Calculated properties

rhombohedral MoMnN₂ [R3m, rhombohedral], double counting: following, kelvin: 600 by PBEsol+DMFT at 600 K -> magnetic ions' share of the states at the poorer edge of the gap by DMFT, taken as 0 if there is no gap or a wide band sets it 9 %
tetragonal NiMn₂Ba₂Sb₄ [P4mm, tetragonal] by the learned potential PET-OMATPES, at its own relaxed structure and not DFT's -> volume in a learned potential, at its own relaxed structure 27.68 Å³ per atom, formation energy in a learned potential, at its own relaxed structures -0.729 eV per atom, energy above rivals in a learned potential, at its own relaxed structures 62 meV per atom
cubic Ir₂ULu [Fm3̄m, cubic] by r2SCAN meta-GGA -> largest atomic moment 2.11 μB, magnetisation 0.33 T, size of the spin polarisation at Fermi level 51 %, lead of parallel spins over the best other order 5 meV per magnetic atom
monoclinic ZrZnAc₂O₆ [C2/m, monoclinic] by HSE06 hybrid DFT -> volume 14 Å³/atom
monoclinic CuAc₂CsSe₆ [C2/m, monoclinic] by r2SCAN+rVV10 -> density 5.97 g/cm³, energy above competing phases 35 meV/atom, cohesive energy 4.39 eV/atom
Cs2N5(N3) [Imm2] by HSE06 hybrid DFT -> energy of formation 0.0 eV/atom
Na5Mn6Pd12O36 [Cm] by r2SCAN+U (remark: the magnetic order is undecided) -> largest atomic moment 3.40 μB, magnetisation 0.02 T, lead of parallel spins over the best other order -12 meV per magnetic atom
NbPtSi [Pnma] by DFT (PBE) -> volume 15 Å³/atom; vs measured: volume 15.00 Å³/atom (diffraction)
orthorhombic Hg₂CsBr₅ [Pmmn, orthorhombic] by r2SCAN+rVV10 -> volume 34 Å³/atom; vs measured: Hg2CsBr5 (P21/m): volume 35.19 Å³/atom (diffraction)
orthorhombic PtTi [Pnma, orthorhombic] by r2SCAN meta-GGA -> states at Fermi level 0.561 per eV per atom
Mn4Fe3S8 [I-4m2] by r2SCAN+rVV10 -> calculated band gap 0.4 eV
tetragonal Tl₂NaSbTe₄ [I4̄2m, tetragonal] by r2SCAN+rVV10 -> shear modulus 6 GPa, Young's modulus 16 GPa